Computed values

| Compound | Symmetry | Case | measured | Theory | Mean atomic volume [Å³/atom] |
|---|---|---|---|---|---|
| tetragonal ordered AlP₀.₄As₀.₆ | #119 | -2% uniaxial strain along [100] | - | GGA-PBEsol | 21.7 |
| HfZrGeO6 | P3m1 | - | - | GGA-PBE | 10.5 |
| cinnabar HgTe | - | at 1 GPa | HgTe (F-43m) at ambient pressure: volume 33.50 Å³/atom (diffraction) | GGA-PBEsol | 29.1 |
| orthorhombic hafnium titanium tantalum silicide (Hf₂TiTaSi₄) | #25 | - | - | GGA-PBE | 16.5 |
| orthorhombic tungsten molybdenum vanadium sulfide (W₂MoVS₈) | #25 | -3% biaxial strain in the (010) plane | - | GFN1-xTB (tight binding) | 15.8 |
| monoclinic InB₂N₃ | #12 | - | - | rev-vdW-DF2 | 10.6 |
| rhombohedral Na₂HCl | #166 | +2% biaxial strain in the (0001) plane | - | PET-MAD-S 1.6 (machine-learned potential) | 19.1 |
| tetragonal tungsten selenide (WSe₃) | #127 | -0.75% biaxial strain in the (001) plane | - | PBE+D3(BJ) | 33.1 |